OFR2 predicts that NaBaBO3 (space group C2/m) has a V/N of 13 Å^3/atom. Experimentally, NaBaBO3 (C2/m) has a volume of 13.51 Å³/atom (diffraction). TASK gives BaCuAgGeS3Se (space group P1) (lattice parameters set to SrCuAgGeS3Se values) a computed bandgap of 1.3 eV. PBEsol gives ZrWSn2Se3S5 (space group P1) a K0 of 30 GPa. PET-OMAD-S+D3(BJ) (machine-learned potential) predicts that HgSe (space group Pnma) (remark: doubtful: it relaxed to a cell whose proportions differ from the given one's by over 8%) has a lowest zone-center optical phonon frequency (negative if imaginary) of 21.57 cm^-1. HSE12s predicts that Nb4TeS (space group Imma) has an average DOS within approximately ±0.4 eV of the Fermi level of 0.511 states/eV per atom. PBEsol predicts that FePbF6 (space group R-3) has a single-crystal elastic constant C13 of 31.45 GPa, a single-crystal elastic constant C33 of 48.89 GPa, a single-crystal elastic constant C44 of 42.86 GPa, a maximum local spin moment of 3.350 μ_B, a Poisson's ratio νH in the Hill approximation of 0.260 and an aggregate compressional wave velocity VP of 3.859 km s⁻¹. PET-OMat-S (machine-learned potential) predicts that CuIn2PSe2 (space group I-4m2) has a V/N of 26 Å^3/atom. r2SCAN-L predicts that In2AsP (space group P4/mmm) has a computed bandgap of 0.0 eV. optB86b-vdW predicts that GaSb ((111) plane strained biaxially by +2.4%) has a V/N of 30 Å^3/atom. r2SCAN gives Ti3Mo2Si3C8 (space group P3m1) an enthalpy of formation of 0.0 eV atom⁻¹. LDA predicts that open-framework Si (Si24) (space group Cmcm) (under uniaxial strain of -0.8% in the [010] direction) has a lowest zone-center optical phonon frequency (negative if imaginary) of 53.61 cm^-1. HSE06 gives ZrCoAs (space group F-43m) (+2.4% biaxial strain in the (001) plane) a computed bandgap of 1.7 eV. r2SCAN+rVV10 gives NaLiBe2P2 (space group P-3m1) (remark: doubtful: it includes the strain energy of another functional's geometry) an enthalpy of formation of -0.6 eV atom⁻¹. HSE06 predicts that CsAgHfF6 (space group P312) has a computed minimum direct energy gap of 5.461 eV, a modulus of rigidity (Hill average) of 6.30 GPa, a Young's modulus (Voigt–Reuss–Hill average) of 16.95 GPa, a single-crystal elastic constant C11 of 34.69 GPa, a single-crystal elastic constant C12 of 23.65 GPa and a single-crystal elastic constant C13 of 11.60 GPa. LDA predicts that Cl3F (space group Cmc21) (at 8 GPa) has a V/N of 16 Å^3/atom. rVV10 gives TiTaCu (space group P4/nmm) a V/N of 16 Å^3/atom.